Computed values

We ran HSE06 on a substitutional barium impurity at the titanium site in Ti$_2$C (Fd-3m, #227) (with 12.5% barium) and found that its N(E) within ~0.4 eV of E$_F$ is 0.423 states/eV per atom.

When ZrSnPtSe$_4$S$_2$ (Cm, #8) is calculated with r2SCAN+rVV10, the average volume per atom is 23.8 A^3/atom.

We ran HSE06 on a (110)-cut slab of TaNbSi (thickness ≈ 9 Å, indexed as {112} in the underlying tetragonal cell, W substituted for the outermost Ta) and found that its N(E) within ~0.2 eV of E$_F$ is 0.539 states/eV per atom.

We ran r2SCAN+rVV10 on Hf$_2$Ta$_3$Nb$_2$C$_7$ (R-3m, #166) (remark: doubtful: it includes the strain energy of another functional's geometry) and found that its formation energy from the elements is -0.88 eV atom⁻¹.

We ran r2SCAN+rVV10 on WRh (1 0 0) (Pmma, #51) (film 13.2 angstroms in thickness) and found that its N(E) within ~0.2 eV of E$_F$ is 0.710 states/eV per atom.

When NiSn$_6$Bi (1 1 0) (C2/m, #12) (film 3.4 angstroms in thickness) is calculated with r²SCAN, the ⟨d$_{NN}$⟩ is 2.706 Å, the film thickness (nucleus to nucleus) is 1.082 Å and the shortest nearest-neighbor distance is 2.497 Å.

When a substitutional bismuth impurity at the arsenic site in cubic BAs (F-43m, #216) (1 in every 27 substituted) is calculated with r²SCAN, the ΔE$_{sub}$ is 2.68 eV.

When a neutral O interstitial in Nb5Au2 (I4/mmm) (35-atom cell, Nb-rich) is calculated with vdW-DF2 (remark: doubtful: it includes the strain energy of another functional's geometry), the formation energy is -2.94 eV.

When MgRuAs (P-62m, #189) is calculated with r²SCAN, the N(E) within ~0.4 eV of E$_F$ is 0.439 states/eV per atom.

Experimentally, VIr (P4/mmm) has a volume of 14.00 Å³/atom (diffraction). When L10 VIr (P4/mmm) is calculated with r²SCAN, the average volume per atom is 13.7 A^3/atom.

We ran r2SCAN+D4 on a two-dimensional crystal of In$_2$Po$_5$ (C2/m, #12) (1L) and found that its computed E$_{gap}$ is 1.16 eV.

We ran HISS on PdCu$_8$ (1 0 0) (I4/mmm, #139) (film 15.3 angstroms in thickness) and found that its vacuum work function is 4.24 eV.

When a substitutional palladium impurity at the gold site in Sc$_2$AuAl$_3$ (R-3m, #166) (1 in every 8 substituted) is calculated with HSE06, the N(E) within ~0.4 eV of E$_F$ is 0.547 states/eV per atom.

When a neutral missing platinum atom (next to 6 Al, 2 Pt, 2 Ta and 2 Ti) in TiTaPt$_2$Al$_4$ (Pmm2, #25) (32-atom cell, chemical potentials of the pure elements) is calculated with vdW-DF2 (remark: doubtful: it includes the strain energy of another functional's geometry), the formation energy is 1.85 eV.

We ran optPBE-vdW on the (111) surface of Zr6In2N (Fm-3m) (20.6 Å film) and found that its N(E) within ~0.2 eV of E$_F$ is 1.275 states/eV per atom.

We ran optPBE-vdW on the (010) surface of Ag2ZnIn2S5 (Cm) (7.9 Å film) and found that its ionization potential (IP) is 5.79 eV.